formula; space group; system; theory; remark; result; lab value
Sr3NiVO7; I4mm, #107; -; r²SCAN; -; net magnetic moment 0.08 μB per atom; -
GaS; -; 2D sheet; rSCAN; without LO-TO splitting; highest zone-center phonon frequency 375 cm⁻¹; -
HCdOCl; P63mc; +1.2% uniaxial strain along [11-20]; PET-OMat-S (machine-learned potential); -; "energy relative to the unstrained cell 0.408 meV/atom; uniaxial stress, positive in tension 0.669 GPa"; -
MgZnO2; P-4m2, #115; ε_biax = -2% in the (001) plane; PBEsol0; -; calculated band gap 4.41 eV; MgZnO2 (alloy, P63mc): band gap = 4.5 eV (film)
CrMoC2; R-3m; -; GGA-PBE; -; "density 7.437 g/cm³; mean distance to the nearest neighbour 2.105 Å; lattice constant a 3.029 Å; lattice constant c 14.49 Å; mean distance from the Cr site to its 6 nearest neighbours 2.084 Å"; -
SnBi2Sb2Te7; P3m1, #156; ε_biax = +0.8% in the (0001) plane; rev-vdW-DF2; -; volume 33.6 Å³ per atom; -
PbO; -; 2D sheet, uniaxial Δa/a_0 = +1%, with a the shortest lattice vector; GGA-PBEsol; -; transverse strain in the plane -0.863 %; -
Hg6S2Se3Te; P3m1; +1% biaxial strain in the (0001) plane; HSE; -; calculated band gap 0.00 eV; -
Mo2S2SeTe; P3m1; -1.5% biaxial strain in the (0001) plane; LDA; -; "energy relative to the unstrained cell 6.985 meV/atom; mean in-plane stress, positive in tension -4.019 GPa"; -
PbCaTi2O6; I-42m; -; GGA-PBE; doubtful; hole mass (harmonic mean over directions) 1.330 m_e; -
Pd3Ag3Sn2; P4mm, #99; pressure: 10 GPa; GGA-PBE; -; "lattice constant a 3.314 Å; lattice constant c 12.15 Å; density 10.95 g/cm³; mean distance to the nearest neighbour 2.760 Å; mean distance from the Pd site to its first shell of neighbours 2.922 Å"; -
Zr4S5Se3; Pm, #6; -; GGA-PBE; -; mean electron effective mass 0.57 electron masses; -
Ti3HfCN3; R3m; +4.5% biaxial strain in the (0001) plane; r²SCAN; -; calculated band gap 0.00 eV; -
α-MgH2; -; pressure: 4 GPa; PBE+D4; -; mean electron effective mass 0.53 electron masses; -
TiSn3S3Se5; Pm, #6; -; PBE+D3(BJ); -; volume 23.5 Å³ per atom; -
V2STe2; P3m1, #156; ε_biax = -1.2% in the (0001) plane; GGA-PBE; -; "lattice constant a 3.772 Å; lattice constant c 8.881 Å; density 5.906 g/cm³; mean distance to the nearest neighbour 2.504 Å; shortest distance from V to its first shell of neighbours 2.178 Å; longest distance from V to its first shell of neighbours 2.721 Å"; -
alpha-quartz GeO2; -; -; GGA-PBE; -; "shear modulus (Hill average) 25.66 GPa; Young's modulus (Hill average) 62.46 GPa; elastic constant C11 57.50 GPa; elastic constant C12 19.59 GPa; elastic constant C13 22.95 GPa"; "C11 = 64 GPa (single crystal, Brillouin scattering), C12 = 25.1 GPa (single crystal, Brillouin scattering), C13 = 32 GPa (single crystal, Brillouin scattering); GeO2 (amorphous): Young's modulus = 43 GPa; GeO2 (amorphous, vitreous): shear modulus = 18.9 GPa (77 K)"
ZrSiS; P4/nmm, #129; ε_biax = -1% in the (001) plane; MACE-MPA-0 (machine-learned potential); without LO-TO splitting; highest zone-center phonon frequency 339 cm⁻¹; unstrained ZrSiS (tetragonal PbFCl-type, P4/nmm): highest zone-centre phonon = 347 cm⁻¹ (single crystal, 300 K, Raman spectroscopy)
Zn4S3O; Cm, #8; ε_biax = -1.2% in the (010) plane; GGA-PBEsol; -; mean electron effective mass 0.17 electron masses; -
2H-WSSe; P63mc, #186; -; PET-OMat-S+D3(BJ) (machine-learned potential); without LO-TO splitting; highest zone-center phonon frequency 419 cm⁻¹; WSSe (Janus 2H-type monolayer, P3m1): highest zone-centre phonon = 420 cm⁻¹ (monolayer, 298 K, Raman)
Mn6O; P-31m; -; CHGNet 0.3.0 (machine-learned potential); doubtful: it relaxed to a cell whose proportions differ from the given one's by over 8%; volume 10.3 Å³ per atom; -
MgZn5O6; P3m1, #156; +1.5% [1-100] uniaxial strain; PET-MAD-S 1.6 (machine-learned potential); -; volume 11.8 Å³ per atom; -
TiSiO4; P63, #173; in the GeSiO4 lattice; GGA-PBE; -; hole mass (harmonic mean over directions) 2.190 m_e; -
Hg6SSe5; P3m1, #156; -; Stillinger-Weber (force field); -; bulk modulus 54 GPa; -
Ag7In3; C2; -; revTPSS; -; volume 18.1 Å³ per atom; -
HgSnCO; R3m, #160; under +5.4% shear between [1-100] and [0001]; GGA-PBE; -; lowest optical phonon at the zone centre (negative if imaginary) 17.63 cm⁻¹; -
LaCo2C2; I4/mmm, #139; -; GGA-PBEsol; -; density of states within about 0.2 eV of the Fermi level 0.488 states/eV per atom; -
Si2CGe; R3m, #160; ε_biax = +4.5% in the (0001) plane; PET-OMat-S (machine-learned potential); -; volume 17.3 Å³ per atom; -
GeSi7C8; P3m1, #156; under +0.75% shear between [1-100] and [0001]; HSE06@PBE; -; calculated band gap 2.89 eV; -
MgZn3O4; Pmm2, #25; ε_biax = +0.75% in the (001) plane; MACE-MPA-0+D3(BJ) (machine-learned potential); -; "energy relative to the unstrained cell 0.372 meV/atom; mean in-plane stress, positive in tension 0.651 GPa"; -
rock-salt SnSb; -; -0.5% [001] uniaxial strain; LDA; without LO-TO splitting; highest zone-center phonon frequency 97 cm⁻¹; -
Hf2WSiO8; I-4m2, #119; -; LAK; -; formation energy -2.99 eV per atom; -